DFT results

Li₂ThC₃N₆ (P6₃22)
functional: DFT (PBEsol)
calculated band gap Eg: 3.6 eV

Cu₂LiAs (Fm3̄m)
functional: DFT (PBEsol)
average volume per atom: 13 Å^3/atom

Cu2Hg2AsI3 (P-4m2)
functional: HSE06 hybrid DFT
heat of formation: -0.3 eV per atom

BiAlB2S6 (P1)
functional: r²SCAN+rVV10
heat of formation: -0.6 eV per atom

HgCsCl₃ (I4/mmm)
functional: r²SCAN+rVV10
average volume per atom: 30 Å^3/atom
lab value: HgCsCl3 (P21/c): volume 31.11 Å³/atom (diffraction)

PbTiO3 (Imma), no spin
functional: r2SCAN meta-GGA
average volume per atom: 12 Å^3/atom
lab value: PbTiO3 (P4mm): volume 12.62 Å³/atom (298 K, diffraction)

Ga₆S₇ (P3̄m1)
functional: r2SCAN meta-GGA
optical dielectric constant: 5.66
lowest optical phonon frequency at Γ: 7 cm-1
maximum phonon frequency ω_max at Γ (with NAC): 452 cm-1

CuBaTeF (P4/nmm)
functional: HSE06 hybrid DFT
calculated Eg (direct): 1.94 eV
lab value: band gap 2.3 eV

Cu₃K₂S₃ (P6̄2m)
functional: r2SCAN meta-GGA
phonon-limited resistivity at 300 K along the most conductive direction (r2SCAN): 19.18 μΩ cm
ratio of the largest to the smallest principal resistivity calculated with r2SCAN: 944.37
r2SCAN electron-phonon resistivity at 77 K in the Ziman approximation: 4.60 μΩ cm
temperature coefficient of resistivity (TCR) due to electron-phonon scattering at 300 K: 0.38 % per K
τ_Drude (300 K, r2SCAN): 19.8 fs
r2SCAN plasma frequency: 2.93 eV

AgScS2 (P3121), no spin
functional: r2SCAN meta-GGA
heat of formation: -1.4 eV per atom

VO₄Cl (P2₁)
functional: r²SCAN+rVV10
net magnetic moment μ: 0.0 μB per atom

PdLi₂H₄ (Cmce)
functional: r2SCAN meta-GGA
average volume per atom: 10 Å^3/atom